Simulation summary

| compound | symmetry | case | method | remark | result | observed |
|---|---|---|---|---|---|---|
| In2TeS4 | C2/m | -2.25% biaxial strain in the (001) plane, other dimensions held | r²SCAN+D3(BJ) | - | energy relative to the unstrained cell 5.405 meV/atom; mean in-plane stress, positive in tension -1.594 GPa | - |
| FrCs2I2Br | Cm | - | PBEsol | - | shear modulus (Hill average) 4.67 GPa; Young's modulus (Hill average) 12.17 GPa; Poisson's ratio (Hill average) 0.303; longitudinal speed of sound in a polycrystal 1.971 km/s; transverse speed of sound in a polycrystal 1.047 km/s | - |
| SnAgZr4C2 | P-6m2 | - | LDA | - | density of states within about 0.2 eV of the Fermi level 0.607 states/eV per atom | - |
| SrPt3Cu2 | P6/mmm | - | TM | doubtful | density of states within about 0.2 eV of the Fermi level 0.528 states/eV per atom | - |
| ZnBeSi2As4 | I-4 | - | r²SCAN+SOC | - | volume 20.2 Å³/atom | - |
| NiCuSb2 | P-3m1 | - | AM05 | - | volume 17.8 Å³/atom | volume = 18.26 Å³/atom (diffraction) |
| Ti2TaSn | Cmcm | - | r²SCAN | - | density of states within about 0.2 eV of the Fermi level 0.804 states/eV per atom | - |
| SnAgY2 | Fm-3m | - | PBEsol | - | density of states within about 0.2 eV of the Fermi level 0.978 states/eV per atom; mean Fermi velocity 2.358 10⁵ m/s; shear modulus (Hill average) 26.71 GPa; Young's modulus (Hill average) 71.49 GPa; elastic constant C11 91.81 GPa; elastic constant C12 64.65 GPa | - |
| RhRbTe2 | R-3m | - | SevenNet-0 (machine-learned potential) | - | volume 30.5 Å³/atom | - |
| InSc2Zn | Cmcm | - | PET-OMAD-S (machine-learned potential) | - | volume 19.9 Å³/atom | - |
| AuMgBa | P-6m2 | - | PBEsol | - | elastic constant C13 24.11 GPa; elastic constant C33 33.55 GPa; elastic constant C44 11.78 GPa; Drude plasma energy (mean over directions) 4.249 eV; Drude plasma energy (in the basal plane) 4.622 eV; Drude plasma energy (along c) 3.381 eV | - |
| RhAcH6 | R-3m | - | r²SCAN | - | lowest optical phonon at the zone centre (negative if imaginary) 81.36 cm⁻¹ | - |
| CuBO2 | C2/m | - | r²SCAN | - | energy of formation -1.67 eV/atom | - |
| 21R-SiC | R3m | - | PBEsol | - | lowest optical phonon at the zone centre (negative if imaginary) 122.8 cm⁻¹; mean lattice thermal conductivity at 300 K 364.2 W/(m K); lattice thermal conductivity across the c axis at 300 K 406.1 W/(m K); lattice thermal conductivity along the c axis at 300 K 280.5 W/(m K); mean lattice thermal conductivity at 300 K with a single isotope of each element 409.6 W/(m K) | SiC (4H, P63mc): thermal conductivity = 5 W/(cm K), thermal conductivity = 345 W/(m K) (single crystal, along c, 300 K, semi-insulating); SiC (α, P63mc): thermal conductivity = 490 W/(m K) (in the basal plane) |
| V2Hf2CN3 | Pmm2 | - | r²SCAN | - | density of states within about 0.2 eV of the Fermi level 0.368 states/eV per atom; spin polarisation near the Fermi level 47.41 % | - |
| ordered In0.5Al0.5P0.25Sb0.5As0.25 | C2 | - | r²SCAN | - | mean electron mass 0.10 m_e | - |
| GaMg2AgTe4 | I-42m | - | PBEsol | - | elastic constant C13 35.49 GPa; elastic constant C33 52.79 GPa; elastic constant C44 17.82 GPa; Poisson's ratio (Hill average) 0.351; longitudinal speed of sound in a polycrystal 3.517 km/s; transverse speed of sound in a polycrystal 1.685 km/s | - |
| Al4Ti2Sc | I4/mmm | - | optB88-vdW | - | energy of formation -0.43 eV/atom | - |
| AgAuPdCa | I-4m2 | - | HSE12s | - | density of states within about 0.2 eV of the Fermi level 0.225 states/eV per atom; mean Fermi velocity 10.53 10⁵ m/s | - |
| ordered Ta0.5Nb0.5As0.5P0.5 | Pmm2 | - | SevenNet-l3i5 (machine-learned potential) | - | energy of formation -0.77 eV/atom | - |
| NbTaW2Si2 | Fmm2 | - | HSE12s | - | volume 15.1 Å³/atom | - |
| GaB2N2P | I-4m2 | - | r²SCAN | - | lattice constant a 2.991 Å; lattice constant c 12.94 Å; density 4.315 g/cm³; mean distance to the nearest neighbour 1.782 Å; shortest distance from B to its first shell of neighbours 1.716 Å; longest distance from B to its first shell of neighbours 1.906 Å | - |
| AlGa5P4As2 | P3m1 | - | PBEsol | - | lowest optical phonon at the zone centre (negative if imaginary) 41.28 cm⁻¹; mean lattice thermal conductivity at 300 K 23.47 W/(m K); lattice thermal conductivity across the c axis at 300 K 28.64 W/(m K); lattice thermal conductivity along the c axis at 300 K 13.12 W/(m K); mean lattice thermal conductivity at 300 K with a single isotope of each element 23.98 W/(m K) | - |
| Ta2Zr2C3Si | Imm2 | - | PBEsol | - | bulk modulus 226 GPa | - |